trigonal Ta<sub>2</sub>K<sub>3</sub>SbO<sub>9</sub> [P-3m1]
functional: DSH+SOC
calculated E<sub>gap</sub>: 5.76 eV

monoclinic ZrScLu<sub>2</sub>P<sub>4</sub> [P2/m]
functional: WC
calculated E<sub>gap</sub>: 0.00 eV

hexagonal GaAl [P-6m2]
functional: HSE03
calculated E<sub>gap</sub>: 0.00 eV

monoclinic ZnMgO<sub>2</sub> [C2/m]
functional: HSEsol
calculated E<sub>gap</sub>: 3.93 eV
experiment: ZnMgO2 (alloy, P63mc): band gap 4.5 eV (film)

Pd7Ni [Fm-3m]
functional: HSE
calculated E<sub>gap</sub>: 0.00 eV

MoW2 [Cmme]
functional: rMS-RPBEl
calculated E<sub>gap</sub>: 0.00 eV

orthorhombic Zn<sub>2</sub>Cd<sub>3</sub>Se<sub>2</sub>Te<sub>3</sub> [Imm2]
functional: HSE12s
calculated E<sub>gap</sub>: 1.57 eV

stannite-type SnZnCu<sub>2</sub>Se<sub>4</sub>
functional: HISS
calculated E<sub>gap</sub>: 1.22 eV
experiment: SnZnCu2Se4 (I-4): band gap 1.0 eV (direct)

Zr<sub>2</sub>CS MAX phase, (10-10)-plane biaxial strain: +3%
functional: revTPSS
calculated E<sub>gap</sub>: 0.00 eV
experiment: unstrained Zr2CS (211 MAX phase, hexagonal, P63/mmc): band gap 0 eV (metallic, no gap)

cubic Sn<sub>3</sub>P<sub>4</sub> [P-43m]
functional: HSEsol
calculated E<sub>gap</sub>: 1.44 eV

orthorhombic GaRh<sub>2</sub>Zr [Immm]
functional: HSE
calculated E<sub>gap</sub>: 0.00 eV

CsTiO6I [P312], -1% biaxial strain in the (0001) plane
functional: HSE
calculated E<sub>gap</sub>: 3.79 eV

orthorhombic BAl<sub>3</sub>P<sub>2</sub>As<sub>2</sub> [Pmm2]
functional: LDA
calculated E<sub>gap</sub>: 0.52 eV

rhombohedral YLaSeS [R3m]
functional: HSE12s
calculated E<sub>gap</sub>: 0.00 eV

ZrMoSi6 [P4/mmm], on the lattice of ZrMoAl6
functional: HISS
calculated E<sub>gap</sub>: 0.00 eV

rhombohedral OsCsF<sub>6</sub> [R-3m]
functional: mBJ
calculated E<sub>gap</sub>: 3.68 eV

tetragonal TlCs<sub>3</sub>Cl<sub>4</sub> [I4/mmm]
functional: DSH+SOC
calculated E<sub>gap</sub>: 6.10 eV

trigonal GaCaPO [P3m1]
functional: evGW@r²SCAN
calculated E<sub>gap</sub>: 3.43 eV

tetragonal Sn<sub>2</sub>AgSc [P4/mmm]
functional: r²SCAN
calculated E<sub>gap</sub>: 0.00 eV

tetragonal InAlO<sub>2</sub> [I4mm]
functional: PBEsol+D3(BJ)-ATM
calculated E<sub>gap</sub>: 2.41 eV

tetragonal Lu<sub>2</sub>GeMoO<sub>8</sub> [I-4]
functional: HSE03+SOC
calculated E<sub>gap</sub>: 3.74 eV

orthorhombic NbWC<sub>2</sub> [Amm2], lattice parameters set to WMoC<sub>2</sub> values
functional: HSE
calculated E<sub>gap</sub>: 0.00 eV

tetragonal AlMn [P4/mmm], pressure: 5 GPa
functional: BEEF-vdW
calculated E<sub>gap</sub>: 0.00 eV

tetragonal Al<sub>6</sub>RhRu<sub>5</sub> [P4/mmm]
functional: LDA
calculated E<sub>gap</sub>: 0.00 eV